First-principles data

revPBE gives Gd211 (No. 62) a volume of 14.8 Å³/atom. In the lab, it shows a volume of 14.16 Å³/atom (diffraction).
LDA predicts that Ti3GeC2 (P63/mmc) has a volume of 11.7 Å³/atom.
PBE gives jacobsite (manganese ferrite) a volume of 10.8 Å³/atom. In experiments on MnFe2O4 (Fd-3m), the volume is 10.96 Å³/atom (diffraction).
optB86b-vdW predicts that celestite (strontium sulfate) has a volume of 12.8 Å³/atom. Experiment gives it a volume of 12.83 Å³/atom (diffraction).
r²SCAN0 predicts that Bi3O4Cl (C2/c) has a volume of 18.9 Å³/atom. When it is measured, the volume is 18.66 Å³/atom (293 K, diffraction).
HSE06 gives rhombohedral cesium germanium iodide a volume of 45.0 Å³/atom. When it is measured, the volume is 42.79 Å³/atom (293 K, diffraction).
r²SCANh gives CaIrO3 (Cmcm) a volume of 11.2 Å³/atom. In experiments on it, the volume is 11.30 Å³/atom (100 K, diffraction).
r2SCAN predicts that A15 V3Ir has a volume of 13.5 Å³/atom. In experiments on it, the volume is 13.70 Å³/atom (diffraction).
HSE06 predicts that Bi3(TeO6)(BO3) (No. 173) has a volume of 14.2 Å³/atom. When it is measured, the volume is 13.97 Å³/atom (293 K, diffraction).
r²SCAN+rVV10 predicts that double perovskite lanthanum magnesium titanate has a volume of 12.1 Å³/atom. In experiments on it, the volume is 12.10 Å³/atom (diffraction).
HSE06 predicts that BaSn5 (No. 191) has a volume of 29.9 Å³/atom.
HSE06 gives filled skutterudite CaFe4Sb12 a volume of 23.4 Å³/atom.
RPBE predicts that Li2ZnGe (No. 216) has a volume of 15.3 Å³/atom. Experiment gives it a volume of 14.28 Å³/atom (diffraction).
optB88-vdW predicts that titanite-type CaSi2O5 (No. 15) has a volume of 10.2 Å³/atom. Experimentally, it has a volume of 10.00 Å³/atom (diffraction).
PET-OMATPES (a learned potential that was trained on r²SCAN), at its own relaxed structure and not DFT's gives sodium triborate (No. 14) a volume of 11.0 Å³/atom. As measured, it has a volume of 11.12 Å³/atom (diffraction).
PBE gives Cd12Ge17B8O58 (No. 81) a volume of 11.6 Å³/atom. As measured, Cd12Ge17B8O58 (P-4) has a volume of 11.02 Å³/atom (293 K, diffraction).
r²SCAN+D4 predicts that Ba2ZrS4 (No. 139) has a volume of 27.8 Å³/atom.
PBE0 predicts that α-manganese sulfide (No. 225) has a volume of 17.6 Å³/atom. In the lab, it shows a volume of 17.82 Å³/atom (diffraction).
PBEsol, at 300 K with vibrations, on the crystal relaxed again in that predicts that Ti2SnC MAX phase (P63/mmc) has a volume of 14.7 Å³/atom.
optB86b-vdW gives Pb5S2I6 (No. 12) a volume of 35.7 Å³/atom. When it is measured, the volume is 35.26 Å³/atom (diffraction).
r2SCAN predicts that titanium tetrachloride (No. 14) has a volume of 32.0 Å³/atom. Experiment gives it a volume of 29.62 Å³/atom (150 K, diffraction).
r²SCAN+U gives Tl-2212 (No. 139) a volume of 14.9 Å³/atom. Measurements on it find a volume of 14.52 Å³/atom (diffraction).
PBEsol gives palladium cobaltate delafossite a volume of 10.1 Å³/atom.
revPBE+D3 predicts that SnF4 (I4/mmm) has a volume of 14.4 Å³/atom. As measured, it has a volume of 13.01 Å³/atom (diffraction).
HSE06 predicts that cubic strontium titanate has a volume of 11.8 Å³/atom. When it is measured, the volume is 11.91 Å³/atom (diffraction).
r2SCAN gives Cs3Bi2I6Cl3 (P-3m1) a volume of 43.5 Å³/atom.
PET-OMat (a learned potential that was trained on PBE), at its own relaxed structure and not DFT's predicts that RhSn2 (I4/mcm) has a volume of 20.2 Å³/atom. Measurements on it find a volume of 19.25 Å³/atom (diffraction).
vdW-DF2 gives defect chalcopyrite CdIn2Te4 (I-4) a volume of 40.3 Å³/atom. Experimentally, it has a volume of 34.10 Å³/atom (diffraction).
optB86b-vdW predicts that U3Si (I4/mcm) has a volume of 19.0 Å³/atom. Experimentally, it has a volume of 19.77 Å³/atom (diffraction).
revTPSS gives Ta2NiS5 (Cmcm) a volume of 22.7 Å³/atom.
revTPSS gives Ag2PdO2 (No. 71) a volume of 13.3 Å³/atom. In experiments on it, the volume is 13.56 Å³/atom (diffraction).
PBEsol gives Heusler Pd2TiIn a volume of 16.1 Å³/atom.